According to DD-RSH-CAM, La substituting for Hf in HfNb3O6 [R-3] (1 in 4) has a calculated max. energy gap near E_F of 1.284 eV, a calculated energy separation between the highest filled and lowest empty states of 1.010 eV, a M_tot per cell of 1 μ_B and a max. atomic spin moment m_s of 0.176 μ_B.

According to HSE06 hybrid DFT, a Co-for-Zn substitution in ilmenite ZnSnO₃ (25% Co) has a calculated max. energy gap near E_F of 2.544 eV, a calculated energy separation between the highest filled and lowest empty states of 2.544 eV, a M_tot per cell of 3 μ_B and a max. atomic spin moment m_s of 2.695 μ_B. Measurements on undoped ZnSnO3 (R-3) find a band gap of 3.7 eV (powder, optical absorption).

According to HSE06 hybrid DFT, a Hg-for-In substitution in tetragonal Ba₃InSe₄Cl [I4/mcm, tetragonal] (1 in 4) has a calculated max. energy gap near E_F of 3.190 eV and a calculated energy separation between the highest filled and lowest empty states of 0.000 eV.

At the HSE06 hybrid DFT level, chalcopyrite ZnGeP2 [I-42d] shows a calculated max. energy gap near E_F of 1.932 eV and a calculated energy separation between the highest filled and lowest empty states of 1.932 eV. When it is measured, the band gap is 2.0 eV (single crystal, absorption edge and electroreflectance).

At the r2SCAN+D3(BJ)-ATM level, Zn substituting for Al (site 2 of 2) in HgAl2S4 [I-4] (1 in 16) shows a calculated max. energy gap near E_F of 2.441 eV and a calculated energy separation between the highest filled and lowest empty states of 0.000 eV.

According to HSE06+D3(BJ), the neutral Si self-interstitial in trigonal SiP [P3̄m1, trigonal] (36-atom cell) has a calculated max. energy gap near E_F of 0.520 eV and a calculated energy separation between the highest filled and lowest empty states of 0.000 eV. Measurements on undoped SiP (Cmc21) find a band gap of 1.71 eV.

According to r2SCAN+rVV10, a neutral Ga antisite on the Al site (site 2 of 4) in rhombohedral InGa₃Al₄P₈ [R3m, rhombohedral] (48-atom cell) has a calculated max. energy gap near E_F of 1.444 eV and a calculated energy separation between the highest filled and lowest empty states of 1.444 eV.

According to DFT (PBEsol), orthorhombic MgCdZn₂Se₄ [Pmm2, orthorhombic] has a calculated max. energy gap near E_F of 1.202 eV and a calculated energy separation between the highest filled and lowest empty states of 1.202 eV.

According to LAK, an Au-for-Mg substitution (site 2 of 3) in rhombohedral Mg₃MoO₆ [R3, rhombohedral] (16.7% Au) has a calculated max. energy gap near E_F of 0.791 eV and a calculated energy separation between the highest filled and lowest empty states of 0.624 eV.

At the SOGGA level, Pt substituting for Ge in GeS2 [I-42d] (1 in 10) (remark: doubtful) shows a calculated max. energy gap near E_F of 0.745 eV. In the lab, undoped GeS2 (amorphous) shows an optical gap of 3.07 eV.

At the optB86b-vdW level, a neutral Sb antisite on the Ga site in rhombohedral GaAl₅Sb₆ [R3, rhombohedral] (48-atom cell) shows a calculated max. energy gap near E_F of 0.368 eV and a calculated energy separation between the highest filled and lowest empty states of 0.368 eV.

At the MS0 level, a neutral Na vacancy in tetragonal CsNaSe [P4/nmm, tetragonal] (24-atom cell) shows a calculated max. energy gap near E_F of 2.795 eV and a calculated energy separation between the highest filled and lowest empty states of 0.000 eV.

At the r2SCAN meta-GGA level, monoclinic Mg₇CdGe₄O₁₆ [P2/m, monoclinic] (far pair) shows a calculated max. energy gap near E_F of 2.975 eV and a calculated energy separation between the highest filled and lowest empty states of 2.975 eV.

At the HSE06 hybrid DFT level, an Ag-for-Cu substitution in rhombohedral CuNO₃ [R3̄c, rhombohedral] (1 in 8) shows a calculated max. energy gap near E_F of 1.590 eV and a calculated energy separation between the highest filled and lowest empty states of 1.590 eV.

According to HSE06 hybrid DFT, a neutral Ti antisite on the Zr site (8-fold site) in tetragonal Zr₃TiO₈ [I4̄2m, tetragonal] (24-atom cell) has a calculated max. energy gap near E_F of 3.991 eV and a calculated energy separation between the highest filled and lowest empty states of 3.991 eV.

At the HSE06 hybrid DFT level, a Te-for-Ga substitution (site 1 of 2) in hexagonal Ga₂S₃ [P6₁, hexagonal] (1 in 12) shows a calculated max. energy gap near E_F of 0.952 eV and a calculated energy separation between the highest filled and lowest empty states of 0.000 eV. Experiment gives undoped Ga2S3 (monoclinic, Cc) a band gap of 3.05 eV (single crystal, 300 K, thermoreflectance).

At the HLE16 level, orthorhombic TiBrI₂ [Amm2, orthorhombic] (remark: doubtful) shows a calculated max. energy gap near E_F of 0.402 eV.

According to HSE06 hybrid DFT, triclinic Pb₈Sn₂S₅Se₅ [P1̄, triclinic] has a calculated max. energy gap near E_F of 0.397 eV and a calculated energy separation between the highest filled and lowest empty states of 0.397 eV.

According to DFT (PBEsol), Mn substituting for Ni in Ni2SiO4 [Fd-3m] (1 in 8) (remark: doubtful: the moment doesn't fit the electron count, so bands are partly filled on this k-mesh) has a calculated max. energy gap near E_F of 0.285 eV and a calculated energy separation between the highest filled and lowest empty states of 0.000 eV.

At the HSE06 hybrid DFT level, a neutral In vacancy (6-fold site) in Ba2In2O5 [Pmm2] (36-atom cell) shows a calculated max. energy gap near E_F of 0.942 eV, a calculated energy separation between the highest filled and lowest empty states of 0.721 eV, a M_tot per cell of 3 μ_B and a max. atomic spin moment m_s of 0.730 μ_B. Measurements on Ba2In2O5 (Ima2) find an optical gap of 2.94 eV (at an unstated temperature, by diffuse reflectance spectroscopy, on a polycrystal).

According to DD-RSH-CAM, a vanadium-for-Sn substitution in tetragonal Cd₂SnSe₄ [I4̄, tetragonal] (1 in 5) (remark: doubtful) has a calculated max. energy gap near E_F of 2.325 eV.

At the HSE06+D3(BJ) level, a P-for-S substitution (next to 2 Pd and 1 Pt) in monoclinic PtPdS₄ [C2/m, monoclinic] (1 in 24) shows a calculated max. energy gap near E_F of 0.758 eV and a calculated energy separation between the highest filled and lowest empty states of 0.000 eV.

According to r2SCAN50, a S-for-O substitution in cubic Cs₂KIrO₆ [Fm3̄m, cubic] (1 in 24) (remark: doubtful) has a calculated max. energy gap near E_F of 2.542 eV.

According to HSE06 hybrid DFT, monoclinic Ta₂GeO₆ [Cc, monoclinic] has a calculated max. energy gap near E_F of 3.380 eV and a calculated energy separation between the highest filled and lowest empty states of 3.380 eV.

According to HSE06 hybrid DFT, orthorhombic Ga₂AlSb₃ [Cmc2₁, orthorhombic] has a calculated max. energy gap near E_F of 0.994 eV and a calculated energy separation between the highest filled and lowest empty states of 0.994 eV.

At the HLE17 level, triclinic Pb₈S₅Se₃ [P1, triclinic] shows a calculated max. energy gap near E_F of 1.139 eV and a calculated energy separation between the highest filled and lowest empty states of 1.139 eV.

At the DD-r2SCANH level, monoclinic HgCN₂ [P2₁/c, monoclinic] shows a calculated max. energy gap near E_F of 3.876 eV and a calculated energy separation between the highest filled and lowest empty states of 3.876 eV.

According to HSE06 hybrid DFT, a Pb-for-In substitution in monoclinic InNbO₄ [C2/m, monoclinic] (1 in 6) has a calculated max. energy gap near E_F of 1.848 eV, a calculated energy separation between the highest filled and lowest empty states of 1.177 eV, a M_tot per cell of 1 μ_B and a max. atomic spin moment m_s of 0.200 μ_B.

According to TASK, trigonal RbInMo₂O₈ [P3̄m1, trigonal] has a calculated max. energy gap near E_F of 5.116 eV and a calculated energy separation between the highest filled and lowest empty states of 5.116 eV.

According to HSE06 hybrid DFT, a neutral Cu interstitial in Mg4CdZnSe6 [P2/m] (48-atom cell) has a calculated max. energy gap near E_F of 1.494 eV and a calculated energy separation between the highest filled and lowest empty states of 0.000 eV.

At the r2SCAN0 level, a C-for-N substitution (site 3 of 3) in orthorhombic Mg₂AlTaN₄ [Pmn2₁, orthorhombic] (1 in 16) (remark: doubtful) shows a calculated max. energy gap near E_F of 2.733 eV.

At the HSE06 hybrid DFT level, an I-for-S substitution (site 3 of 3) in orthorhombic Cd₆S₅Se [Pmmm, orthorhombic] (1 in 20) shows a calculated max. energy gap near E_F of 0.829 eV and a calculated energy separation between the highest filled and lowest empty states of 0.000 eV.